When rhombohedral Ca2GeP4Sn3 (R-3m) is calculated with r2SCAN, the computed band-gap energy is 0.05 eV.
We ran r2SCAN+rVV10 on orthorhombic Ba2Sn (Pnma) and found that its computed band-gap energy is 0.23 eV.
When tetragonal CdHgTe4Zn2 (I-4) is calculated with G0W0 with spin-orbit coupling, the computed band-gap energy is 1.30 eV.
We ran HSE06 on triclinic Ca4O12Sn3Ti (P-1) and found that its computed band-gap energy is 4.93 eV.
We ran HSE06 on Mg4InPTe4 (Cmc21) and found that its computed band-gap energy is 2.75 eV.
When orthorhombic Hf2O6Zr (Pbcn) is calculated with HSE06, the computed band-gap energy is 6.22 eV.
We ran HSE06 on FeSi64 (P-43m) and found that its computed band-gap energy is 0.83 eV.
We ran HSE06 on monoclinic Ge2K2O7Zr (C2/c) and found that its computed band-gap energy is 5.98 eV.
Measurements on O4TaY (P2/c) find an optical gap of 5.1 eV (at an unstated temperature, from absorption and luminescence, on a powder). We ran DD-RSH-CAM with spin-orbit coupling on M'-O4TaY and found that its computed band-gap energy is 6.92 eV.
We ran r2SCAN on W3B4 (P-4m2) and found that its computed band-gap energy is 0.00 eV.
We ran HSE06 on tetragonal AlHgInTe4 (I-4) and found that its computed band-gap energy is 1.76 eV.
Experimentally, BiIO4 (Pca21) has an optical gap of 3.27 eV (indirect, hydrothermal photocatalyst powder, UV-vis diffuse reflectance Tauc). When orthorhombic BiIO4 (Pca21) is calculated with HSE06, the computed band-gap energy is 3.60 eV.
We ran r2SCAN on La2AsF2 (P-3m1) and found that its computed band-gap energy is 0.00 eV.
We ran HSE06 on triclinic GaGdO12Sc3Y (P1) and found that its computed band-gap energy is 5.14 eV.
When Sn3O2F2 (Fdd2) is calculated with HSE06, the computed band-gap energy is 1.73 eV.
When tetragonal CoGeTi (P4/nmm) is calculated with r2SCAN, the computed band-gap energy is 0.00 eV.
When tetragonal Mg4S5V (I4/m) is calculated with HSE06, the computed band-gap energy is 3.06 eV.
When monoclinic BiNaO3Sr (P21/c) is calculated with HSE06, the computed band-gap energy is 3.66 eV.
When LiGdGe30Te24Se8 (P1) is calculated with HSE06, the computed band-gap energy is 0.54 eV.
When monoclinic MoO18Te5 (Pc) is calculated with HSE06, the computed band-gap energy is 3.08 eV.
We ran r2SCAN+U on monoclinic IrMo8O32Sc7 (P2) and found that its computed band-gap energy is 1.13 eV.
When cubic AsLi2Rh (F-43m) is calculated with HSE06, the computed band-gap energy is 0.00 eV.
When orthorhombic NbO6Ru2 (Cmmm) is calculated with r2SCAN, the computed band-gap energy is 0.00 eV.
We ran HSE06 on ScGaAl2O6 (P21/m) and found that its computed band-gap energy is 5.73 eV.
We ran DD-RSH-CAM with spin-orbit coupling on rhombohedral LaMgPS6Si (R3) and found that its computed band-gap energy is 3.72 eV.
When YNi2Si2 (I4/mmm) is calculated with r2SCAN, the computed band-gap energy is 0.00 eV.
When triclinic Ba24Hf5HgO36 (P1) is calculated with r2SCAN0, the computed band-gap energy is 3.93 eV.
We ran r2SCAN on triclinic C8CsTe (P-1) and found that its computed band-gap energy is 0.00 eV.
When orthorhombic GaRb2Sb2 (Pnma) is calculated with HSE06, the computed band-gap energy is 1.46 eV.
We ran HSE06 on monoclinic Ge3O8Ti (P21/c) and found that its computed band-gap energy is 3.61 eV.
We ran r2SCAN on rhombohedral Lu9N20Zr10 (R-3m) and found that its computed band-gap energy is 0.00 eV.
We ran HSE06 on rhombohedral MoPb12RbS14 (R-3) and found that its computed band-gap energy is 1.13 eV.